At the GLLB-SC level, rock-salt strontia (pressure: 6 GPa) shows a calculated minimum direct band gap of 6.816 eV. Experiment gives SrO (Fm-3m) a smallest direct gap of 5.79 eV (at X, at an unstated temperature, by optical measurements, on a single crystal). At the DFT (PBEsol) level, orthorhombic B2AlN3 [Imm2, orthorhombic] shows a calculated minimum direct band gap of 3.116 eV.